First-principles data

GGA-PBEsol run on trigonal RhCo₂Ni [No. 156] finished: a-axis length = 2.554 angstrom, c-axis lattice parameter = 8.089 angstrom, mass per unit volume = 10.16 g/cc, ⟨d_NN⟩ = 2.455 angstrom, shortest nearest-neighbor distance = 2.414 angstrom
GGA-PBEsol run on wolframite-type ScTaO₄, C substituting for O (next to 2 Sc and 1 Ta), 1/16 substitution finished: a-axis length = 4.838 angstrom, b-axis length = 5.728 angstrom, c-axis lattice parameter = 5.099 angstrom, average distance from the dopant site to its 3 nearest neighbors = 2.180 angstrom, volumetric strain based on volume per atom = 1.970 %
r²SCAN+D3(BJ) run on trigonal ordered HfSe₁.₇₅Te₀.₂₅ [No. 156], I substituting for Se (site 4 of 7), 1/21 substitution finished: a-axis length = 3.768 angstrom, c-axis lattice parameter = 25.37 angstrom, average distance from the dopant site to its 3 nearest neighbors = 2.982 angstrom, volumetric strain based on volume per atom = 1.046 %
r²SCAN run on trigonal CsRbCd₂P₂ [No. 164] finished: a-axis length = 4.424 angstrom, c-axis lattice parameter = 11.12 angstrom
r²SCAN run on tetragonal Nb₈Pb [No. 139] finished: a-axis length = 9.961 angstrom, c-axis lattice parameter = 3.402 angstrom, mass per unit volume = 9.350 g/cc, ⟨d_NN⟩ = 2.828 angstrom, Nb–neighbour distance averaged over the 14 closest atoms = 3.086 angstrom
r²SCAN run on Ca3Cu2Ni2As4 [P-3m1] finished: a-axis length = 4.035 angstrom, c-axis lattice parameter = 14.81 angstrom
GGA-PBEsol run on half-Heusler ErAuSn [No. 216] finished: a-axis length = 6.661 angstrom [experiment: a = 6.606 Å (MgAgAs type, X-ray powder diffraction)]
GGA-PBEsol run on cubic KSbF₆ [No. 225] finished: a-axis length = 9.049 angstrom, mass per unit volume = 2.464 g/cc, ⟨d_NN⟩ = 1.995 angstrom, shortest nearest-neighbor distance = 1.906 angstrom [experiment: KSbF6 (cubic, Ia-3): density = 3.457 g/cm³]
GGA-PBEsol run on orthorhombic Eu₂OI₂ [No. 72], P substituting for O, 1/6 substitution finished: a-axis length = 7.560 angstrom, b-axis length = 12.27 angstrom, c-axis lattice parameter = 6.488 angstrom, average distance from the dopant site to its 4 nearest neighbors = 2.716 angstrom, volumetric strain based on volume per atom = 5.207 %
r²SCAN run on tetragonal Fe₆CoSi [No. 123] finished: a-axis length = 3.975 angstrom, c-axis lattice parameter = 5.776 angstrom
r²SCAN run on YPd5Al2 [I4/mmm] finished: a-axis length = 4.110 angstrom, c-axis lattice parameter = 14.87 angstrom, mass per unit volume = 8.922 g/cc, ⟨d_NN⟩ = 2.642 angstrom, shortest nearest-neighbor distance = 2.554 angstrom [experiment: a = 4.121, c = 14.822 Å (tetragonal ZrNi2Al5-type, powder, X-ray diffraction)]
r²SCAN run on Mg2Cd2ZnS5 [Imm2] finished: a-axis length = 4.016 angstrom, b-axis length = 4.019 angstrom, c-axis lattice parameter = 28.56 angstrom
r²SCAN run on skutterudite SrPt₄Ge₁₂, Si substituting for Ge, 1/24 substitution finished: a-axis length = 8.671 angstrom, average distance from the dopant site to its 4 nearest neighbors = 2.455 angstrom, volumetric strain based on volume per atom = -0.422 %
HSE run on triclinic Cd₃ZnS₃Te [No. 1] finished: a-axis length = 4.184 angstrom, b-axis length = 7.256 angstrom, c-axis lattice parameter = 8.092 angstrom, mass per unit volume = 4.941 g/cc, ⟨d_NN⟩ = 2.503 angstrom, Zn–neighbour distance averaged over the 4 closest atoms = 2.484 angstrom
r²SCAN run on monoclinic CaLaGeSn [No. 5] finished: a-axis length = 4.730 angstrom, b-axis length = 11.40 angstrom, c-axis lattice parameter = 4.248 angstrom, mass per unit volume = 5.367 g/cc, ⟨d_NN⟩ = 2.989 angstrom, Ca–neighbour distance averaged over the 7 closest atoms = 3.278 angstrom
GGA-PBEsol run on TeSe₂, S substituting for Se in a sheet, 1/24 substitution finished: a-axis length = 3.889 angstrom, b-axis length = 5.127 angstrom, height difference Δz between the highest and lowest atoms = 1.881 angstrom, average distance from the dopant site to its 2 nearest neighbors = 2.462 angstrom, relative change in area per atom = -0.389 %
r²SCAN run on orthorhombic BaCu₂Al [No. 59] finished: a-axis length = 4.330 angstrom, b-axis length = 7.040 angstrom, c-axis lattice parameter = 6.063 angstrom, mass per unit volume = 5.236 g/cc, ⟨d_NN⟩ = 2.652 angstrom, shortest nearest-neighbor distance = 2.476 angstrom
r²SCAN run on In2Ge2O7 [Fd-3m], P substituting for In, 1 in 8 finished: a-axis length = 9.784 angstrom, average distance from the dopant site to its 2 nearest neighbors = 1.681 angstrom, volumetric strain based on volume per atom = 1.391 %
r²SCAN run on hexagonal Ti₄GaGeN₂ [No. 187] finished: a-axis length = 3.008 angstrom, c-axis lattice parameter = 13.08 angstrom, mass per unit volume = 5.865 g/cc, ⟨d_NN⟩ = 2.246 angstrom, shortest nearest-neighbor distance = 2.076 angstrom
GGA-PBEsol run on monoclinic BaV₂O₆ [No. 12] finished: a-axis length = 11.75 angstrom, b-axis length = 3.731 angstrom, c-axis lattice parameter = 7.453 angstrom, mass per unit volume = 3.461 g/cc, ⟨d_NN⟩ = 1.813 angstrom, β (conventional cell) = 100.0 degrees
r²SCAN run on orthorhombic FeBiO₄ [No. 65] finished: a-axis length = 6.629 angstrom, b-axis length = 6.786 angstrom, c-axis lattice parameter = 3.228 angstrom
GGA-PBEsol run on cubic NaYCo₄O₈ [No. 216], Mn substituting for Co, 1/8 substitution finished: a-axis length = 8.355 angstrom, average distance from the dopant site to its 6 nearest neighbors = 1.933 angstrom, volumetric strain based on volume per atom = 0.841 %
GGA-PBEsol run on tetragonal MnZn₃Te₄ [No. 111], Cu substituting for Zn (site 2 of 2), 1/12 substitution finished: a-axis length = 6.049 angstrom, c-axis lattice parameter = 6.116 angstrom, average distance from the dopant site to its 4 nearest neighbors = 2.554 angstrom, volumetric strain based on volume per atom = -1.179 %
rVV10 run on triclinic Pt₄SSe₄Te₃ [No. 1], Bi substituting for Pt (next to 1 S, 1 Se and 4 Te), 1/8 substitution finished: a-axis length = 3.908 angstrom, b-axis length = 6.809 angstrom, c-axis lattice parameter = 11.70 angstrom, average distance from the dopant site to its 6 nearest neighbors = 2.946 angstrom, volumetric strain based on volume per atom = 4.749 %